First-principles data

According to PBE, Li2TaNbO6 (R-3) (-0.75% uniaxial strain along [0001]) has a length of lattice vector a of 5.222 Å, a lattice constant c of 13.75 Å, a ρ_calc of 5.886 g/cm^3, a mean nearest-neighbour (NN) spacing of 1.997 Å, a minimum first-shell coordination distance d_min of Li of 2.009 Å and a maximum first-shell Li–neighbour separation r_max of 2.009 Å.

At the r²SCAN level, Al1 P1 Pt2 Ti2 (#160) shows a conduction-band effective mass of 0.58 m0.

According to r²SCAN, TaCo2Al (P4/mmm) has a bulk modulus of 202 GPa.

At the PBEsol level, C14 Laves phase TiFe₂ (#194) ((11-20) in-plane biaxial strain of -1%) shows a calculated Eg of 0.00 eV.

At the PBE+U level, Ba3ScMnO6 (C2/c) shows a V/N of 15.9 Å^3/atom.

At the HSEsol level, Li1 S2 Sc1 (#156) ((0001) in-plane biaxial strain of +1.5%) shows a calculated minimum direct energy gap of 2.637 eV.

At the LDA level, Co1 Cu1 Ti2 (#123) ((100) plane strained biaxially by +1%, remaining dimensions unchanged) shows an electronic density of states near the Fermi level (within about 0.2 eV) of 1.325 states/eV per atom and an average band velocity magnitude at EF of 2.394 10⁵ m/s.

At the SevenNet-0 (machine-learned potential) level, Li1 Zn1 (#221) shows a V/N of 15.1 Å^3/atom. In experiments on Li1 Zn1 (Fd-3m), the volume is 15.14 Å³/atom (diffraction).

According to PBE, tungsten digermanide (WGe₂) (#139) has an electronic density of states near the Fermi level (within about 0.2 eV) of 0.297 states/eV per atom and an average band velocity magnitude at EF of 4.593 10⁵ m/s.

According to LDA, Cl3 Rb1 V1 (#194) has a magnetic moment per atom of 0.45 μB per atom.

At the HSE06@PBE level, As1 Bi1 O6 Sr2 (#87) ((001) in-plane biaxial strain of -4.5%) shows a calculated Eg of 2.89 eV.

According to r²SCAN, As1 Ga1 In2 P2 (#44) has a calculated Eg of 0.97 eV.

At the r²SCAN level, Ag1 Mo1 (#65) shows a V/N of 16.2 Å^3/atom.

According to HSE06@PBE, tin carbide (SnC) (#186) has a calculated minimum direct energy gap of 1.689 eV.

At the r²SCAN level, TlPbBr3 (Pm-3m) shows a calculated Eg of 1.90 eV.

At the rev-vdW-DF2 level, C1 Ge1 Sn1 V1 (#160) shows an enthalpy of formation of 0.38 eV atom⁻¹.

According to r²SCAN, Al2 Ga1 Si1 Sr1 (#164) (+2% strain applied along the [1-100] axis) has a mean transverse strain ε_trans of -0.612 %.

At the PBEsol level, La1 N2 O1 Ta1 (#69) shows a V/N of 12.9 Å^3/atom.

According to SevenNet-l3i5 (machine-learned potential), Mg1 O4 Zn3 (#121) ((001) in-plane biaxial strain of +1.5%) has a V/N of 12.4 Å^3/atom.

At the PBEsol+SOC level, Al2 B1 In1 P4 (#6) (cell parameters taken from InBAl₂As₄) shows a calculated minimum direct energy gap of 0.854 eV.

According to r²SCAN, Ge6 Si5 Sn1 (#156) has a length of lattice vector a of 3.967 Å, a lattice constant c of 19.74 Å, a ρ_calc of 4.290 g/cm^3 and a mean nearest-neighbour (NN) spacing of 2.423 Å.

According to PBE, Co1 Ni2 Si6 (#164) has a V/N of 13.1 Å^3/atom.

At the PET-OMat-S (machine-learned potential) level, HfAl (P-6m2) (+2% uniaxial strain along [1-100]) shows a V/N of 19.8 Å^3/atom.

According to r²SCAN, YGaAlN3 (Imm2) has a calculated minimum direct energy gap of 2.055 eV.

According to r²SCAN, tantalum phosphide (TaP) (#225) has an electronic density of states near the Fermi level (within about 0.2 eV) of 0.664 states/eV per atom, an average band velocity magnitude at EF of 7.670 10⁵ m/s, a Hill shear modulus of 93.54 GPa, a polycrystalline Young's modulus (Hill) of 241.9 GPa, a total energy with respect to the WC structure type of 543.6 meV per atom and an isotropic Poisson ratio (VRH) of 0.293.

At the PET-MAD-S 1.6 (machine-learned potential) level, Ge1 Hf1 Pt4 (#187) shows an enthalpy of formation of -0.64 eV atom⁻¹.

According to PBE, Hg1 Te7 Zn6 (#160) has a V/N of 30.5 Å^3/atom.

According to EAM (force field), Co3 Fe2 Ni3 (#69) has a bulk modulus of 161 GPa.

At the PBE+U level, Al3 B4 Gd1 O12 (#155) shows a V/N of 9.3 Å^3/atom. When it is measured, the volume is 9.06 Å³/atom (diffraction).

According to PBEsol, D022 tantalum trialuminide has an electronic density of states near the Fermi level (within about 0.2 eV) of 0.157 states/eV per atom, an average band velocity magnitude at EF of 3.501 10⁵ m/s, a ħω_p (directional average) of 1.978 eV, an in-plane Drude plasma frequency of 1.935 eV, a ħω_p,c of 2.061 eV and a ⟨ρλ⟩ (orientational average) of 49.73 10⁻¹⁶ Ω m².

At the PBE0@PBE level, As2 Ca1 Ga2 (#14) shows a calculated Eg of 2.09 eV.

At the BLYP level, Ba2 O6 Sn1 Zr1 (#123) (ordering with P4/mmm symmetry, 67% of pairs unlike) shows a V/N of 15.6 Å^3/atom.